DFT results

formula; symmetry; system; theory; remark; result; observed
In4GaAsP4; R3m; -; PBEsol; -; "second-order elastic constant C44 28.83 GPa; Poisson's ratio (Hill) 0.288; Vickers hardness (empirical model) 4.938 GPa; aggregate compressional wave velocity VP 4.751 km/s; shear sound speed (polycrystalline) 2.594 km/s; Debye temperature derived from elastic moduli 295.1 K"; -
In₂PdNi; P4/mmm; -; PBEsol; -; mean atomic volume 16.1 Å^3/atom; -
CaCu₂SiSe₄; I4̄2m; -; r2SCAN; -; CBM effective mass 0.18 m_0; -
HfTiCu; I4mm; -; HSE06; -; mean atomic volume 17.1 Å^3/atom; -
2H-MoTe2; P63/mmc; -; BEEF-vdW; -; mean atomic volume 26.9 Å^3/atom; volume 24.96 Å³/atom (diffraction)
Ti₂ZrNi₄Sb₄; I4̄2m; +1.5% shear deformation between [100] and [001]; PBEsol; -; wavenumber of the lowest-lying optical phonon at the Brillouin zone centre (negative if imaginary) 102.3 cm⁻¹; -
cubic perovskite MgRbCl₃; -; -; HSE06; -; "density 2.833 g/cm^3; average nearest-neighbor distance ⟨dNN⟩ 2.719 Å; cell parameter a 5.022 Å; avg. NN distance at the Rb site (12 neighbors) 3.551 Å"; MgRbCl3 (6H, P63/mmc): density 2.77 g/cm³ (single crystal)
Al₄As₃Sb; Amm2; -; PBEsol; -; heat of formation -0.32 eV atom⁻¹; -
Cd₃HgTe₄; Amm2; -; PBEsol; -; mean nearest-neighbour (NN) distance of mercury for a coordination number of 4 2.829 Å; -
PbBe₇S₅Se₃; P3m1; -; PBEsol; -; mean atomic volume 16.9 Å^3/atom; -
ScCo₂Sn; Fm3̄m; at 20 GPa; HISS; "doubtful; without LO-TO splitting"; highest Γ-point phonon frequency 324 cm⁻¹; -
β-PbO2; P42/mnm; -; PBEsol0; -; mean atomic volume 13.5 Å^3/atom; volume 13.88 Å³/atom (diffraction)